When Co2HfGe2 in I4/mmm is calculated with PBEsol, the lowest optical-branch frequency at the BZ center (negative for an imaginary mode) is 107.0 cm⁻¹.
When tetragonal AgHg2BSe4 in I-4 is calculated with LDA, the bulk modulus K is 70 GPa.
We ran r²SCAN+D3(BJ) on hexagonal Ba2CaCl6 in P-62m and found that its heat of formation is -2.9 eV atom⁻¹.
When orthorhombic LaYW2N6 in Amm2 is calculated with HLE16 (remark: doubtful), the direction-averaged optical dielectric constant is 8.441 and the orientationally averaged refractive index in the long-wavelength limit is 2.905.
When BaAs2B2O7 in R32 is calculated with PBEsol, the elastic stiffness c13 is 55.45 GPa, the elastic stiffness c33 is 103.4 GPa, the elastic stiffness c44 is 25.04 GPa, the isotropic Poisson ratio (VRH) is 0.305, the polycrystalline P-wave velocity is 5.673 km s⁻¹ and the polycrystalline shear wave velocity is 3.003 km s⁻¹.
We ran HISS on Ta3In in P4/mmm and found that its electronic density of states near the Fermi level (within about 0.2 eV) is 0.432 states/eV per atom and its ⟨v_F⟩ is 4.539 10⁵ m/s.
When tetragonal Ni2CuSn in I-4m2 is calculated with r2SCAN, the electronic density of states near the Fermi level (within about 0.2 eV) is 0.572 states/eV per atom, the ⟨v_F⟩ is 5.565 10⁵ m/s, the directionally averaged bare plasma frequency is 6.259 eV, the ab-plane unscreened plasma frequency is 6.183 eV, the Drude ħω_p (c-axis component) is 6.409 eV and the direction-averaged resistivity scaling figure of merit (ρ_0λ) is 7.441 10⁻¹⁶ Ω m².
We ran PBEsol on cubic Nb6AlGa in Pm-3 and found that its V/N is 17 Å³/atom.
When trigonal Sn2Ge7Si3 in P3m1 (+1.5% shear deformation between [1-100] and [11-20]) is calculated with SG4 (remark: without LO-TO splitting), the maximum zone-center phonon frequency (no LO-TO splitting) is 445 cm⁻¹.
We ran r²SCAN+rVV10 on rhombohedral SiGe3 in R3m (under biaxial strain of -3% in the (0001) plane) and found that its elastic strain energy is 26.07 meV per atom and its mean biaxial stress (tension positive) is -6.710 GPa.
We ran PBEsol on HSE06 bands + spin-orbit coupling on 4H-tin disulfide in P63mc (at 3 gigapascals) and found that its spherically averaged electron mobility μ_n (300 K) is 144.2 cm² V⁻¹ s⁻¹, its μ_n (⊥ c, T = 300 K) is 140.5 cm² V⁻¹ s⁻¹, its mobility of electrons parallel to the c axis at T = 300 K is 151.7 cm² V⁻¹ s⁻¹, its directionally averaged hole mobility at 300 K is 20.72 cm² V⁻¹ s⁻¹, its 300 K ab-plane hole mobility μ_h is 5.110 cm² V⁻¹ s⁻¹ and its μ_h (∥ c, 300 K) is 51.95 cm² V⁻¹ s⁻¹. As measured, SnS2 (P-3m1) has an electron mobility of 18 cm²/(V s) (Hall mobility, n-type). As measured, SnS2 (P-3m1) at ambient pressure has an electron mobility of 50 cm²/(V s) (single crystal).
We ran r2SCAN on tetragonal Na2BaSiSe4 in I-42m and found that its V/N is 28 Å³/atom.
We ran PET-OMAD-S (machine-learned potential) on orthorhombic HfNbW2C4 in Pmm2 and found that its heat of formation is -0.3 eV atom⁻¹.
When orthorhombic magnesium metasilicate in Ibam is calculated with r2SCAN (remark: without LO-TO splitting), the maximum zone-center phonon frequency (no LO-TO splitting) is 1122 cm⁻¹. In the lab, MgSiO3 (R-3) shows a highest zone-centre phonon of 802 cm⁻¹ (powder, 293 K, Raman spectroscopy).
When tetragonal VCuPd2 in I-4m2 is calculated with HSE06, the calculated band gap is 0.0 eV.
We ran r2SCAN on Fe2GaGe in Fm-3m and found that its lowest optical-branch frequency at the BZ center (negative for an imaginary mode) is 175.0 cm⁻¹.